| Crystal | Space group | System | Method | Remark | Result | experimental value |
|---|---|---|---|---|---|---|
| rhombohedral LiInO2 (lithium indium oxide) | R-3m | - | r2SCAN+rVV10 | - | calculated energy band gap 2.99 eV | LiInO2 (I41/amd): optical gap = 4.0 eV (from a Tauc plot, at an unstated temperature, by diffuse reflectance, on a powder) |
| rhombohedral CoRhF6 | R-3 | - | r2SCAN-L | - | calculated energy band gap 0.00 eV | - |
| IrB4 | R-3m | - | TM | - | atomic volume 8.2 A^3/atom | - |
| rhombohedral ordered Mg0.6Zn0.4O | R-3m | biaxially strained by -1.6% in the (0001) plane | r2SCAN meta-GGA | - | length of lattice vector a 2.946 angstrom; unit cell dimension c 36.85 angstrom; crystal density 5.103 g/cm^3; mean distance to the closest neighbouring atom 2.087 angstrom; distance from oxygen to the closest atom in its first coordination shell 2.075 angstrom; longest O–X distance (X = first-shell neighbor) 2.125 angstrom | - |
| tetragonal CaIn2Te4 | I4/m | - | PET-OMAD-S (machine-learned potential) | - | C44 6.65 GPa; Poisson's ratio (Hill) 0.293; longitudinal wave velocity of the polycrystalline aggregate 2.440 km s⁻¹; polycrystalline transverse sound velocity 1.320 km s⁻¹; θD from the mean sound velocity 134.5 K | - |
| monoclinic Ta3Nb3As3Sb2P | C2 | - | PET-OMat-S (machine-learned potential) | - | atomic volume 18.7 A^3/atom | - |
| orthorhombic Au3Cu | Pmm2 | - | PET-MAD-S 1.6 (machine-learned potential) | - | heat of formation 0.03 eV per atom | Au3Cu (phase not stated): formation enthalpy = -16.1 kJ/mol (298 K) |
| trigonal BaZrAs2O8 | P-3m1 | - | DFT (PBEsol) | - | C13 25.34 GPa; C33 79.51 GPa; C44 36.21 GPa; Poisson's ratio (Hill) 0.267; longitudinal wave velocity of the polycrystalline aggregate 4.993 km s⁻¹; polycrystalline transverse sound velocity 2.813 km s⁻¹ | - |
| rhombohedral Sr3VPO8 | R3m | under 2.5 GPa pressure | DFT (PBEsol) | - | calculated direct gap Eg,dir 3.940 eV | - |
| RbCdYF6 | P312 | on the lattice of RbCdBiF6 | r2SCANh | - | calculated direct gap Eg,dir 6.781 eV | - |
| orthorhombic AuC2N3 | Cmcm | biaxially strained by +2.4% in the (001) plane | r2SCAN+D3(BJ) | without LO-TO splitting | highest phonon wavenumber at q = 0 (without LO–TO splitting) 2432 cm^-1 | - |
| monoclinic Sc4Se3STe2 | C2 | - | HSE06 hybrid DFT | - | atomic volume 26.5 A^3/atom | - |
| rhombohedral In2Al3N2Sb3 | R3m | - | r2SCAN+D4 | - | atomic volume 22.9 A^3/atom | - |
| orthorhombic VNiIrPt | Pmmm | - | MACE-MPA-0 (machine-learned potential) | - | lowest q = 0 optical phonon frequency ν_opt (minus sign if imaginary) 114.2 cm^-1 | - |
| orthorhombic Cd2Hg2ZnSe5 | Imm2 | - | DFT (PBEsol) | - | heat of formation -0.43 eV per atom | - |
| orthorhombic Al3B2As5 | Imm2 | biaxially strained by -3% in the (100) plane | HSE06 hybrid DFT | - | longest As–X distance (X = first-shell neighbor) 2.400 angstrom; strain perpendicular to the (100) plane 1.715 % | - |
| CsScS2 | P63/mmc | -3% uniaxial strain along [1-100] | MACE-MPA-0+D3(BJ) (machine-learned potential) | without LO-TO splitting | highest phonon wavenumber at q = 0 (without LO–TO splitting) 386 cm^-1 | - |
| MgIn3 | Fmmm | - | r2SCAN meta-GGA | - | atomic volume 24.3 A^3/atom | - |
| tetragonal AgAuCuPSe4 | I-4 | - | MACE-MPA-0 (machine-learned potential) | - | max. Γ phonon freq. (computed cell) 293.5 cm^-1 | - |
| ScZnInO4 | Imma | - | r2SCAN meta-GGA | doubtful | hole effective mass (harmonic mean over directions) 3.399 mₑ | - |
| Ge5C | P21 | +4.5% uniaxial strain along [010] | DFT (PBEsol) | - | lowest q = 0 optical phonon frequency ν_opt (minus sign if imaginary) 51.60 cm^-1 | - |
| tetragonal Ac2SeSBr2 | P-4m2 | biaxially strained by +1% in the (001) plane | r2SCAN+D3(BJ) | - | atomic volume 32.9 A^3/atom | - |
| CdHgVO4 | Cm | - | optB88-vdW | - | magnetization M 0.14 μ_B/atom | - |
| monoclinic In2BNP2 | Cm | uniaxial strain ε = -0.75% along [001] | HSE06 hybrid DFT | without LO-TO splitting | highest phonon wavenumber at q = 0 (without LO–TO splitting) 946 cm^-1 | - |